## Mg2ScBiO6 (space group R3)
HSE06 results
volume: 11.5 Å³ per atom

## Ag2HfO6Te (space group R3)
r2SCAN results
volume: 13.8 Å³ per atom

## GaSr2Zn (space group R3m)
r2SCAN results
volume: 35.0 Å³ per atom

## Hf2N6W3Zr (space group P-62m)
r2SCAN results
volume: 11.0 Å³ per atom

## PSn (space group R-3m)
rev-vdW-DF2 results
volume: 26.9 Å³ per atom

## Pb6CdSTe6 (space group R3m), +1% biaxial strain in the (0001) plane
PET-MAD-S 1.6 (machine-learned potential) results
volume: 33.1 Å³ per atom

## AsRbZn (space group P63/mmc)
r2SCAN results
volume: 28.3 Å³ per atom

## Cu2InAlSSe3 (space group P1)
PBEsol results
volume: 21.8 Å³ per atom

## Se4TeZn (space group P2/c)
PBEsol results
volume: 26.6 Å³ per atom

## Ag5Pt2 (space group I4/mmm)
PBEsol results
volume: 16.1 Å³ per atom

## In3Rh4Sc (space group Pmmm), uniaxial strain ∥ [010]: -3%
r2SCAN results
volume: 16.4 Å³ per atom

## INiO6Rb (space group P312), P = 4.5 GPa
PET-OMat-S (machine-learned potential) results
volume: 14.6 Å³ per atom

## Se3SiYb4 (space group P2/c)
PBEsol results
volume: 23.5 Å³ per atom

## NaS2Sb (space group C2/m)
PBEsol results
volume: 22.3 Å³ per atom
experimental value: NaS2Sb (P-1): volume 23.95 Å³/atom (diffraction)

## SnPtO4 (space group I41md)
HSE06 results
volume: 11.4 Å³ per atom

## Cl6CsV (space group F-43m)
HSE06 results
volume: 35.5 Å³ per atom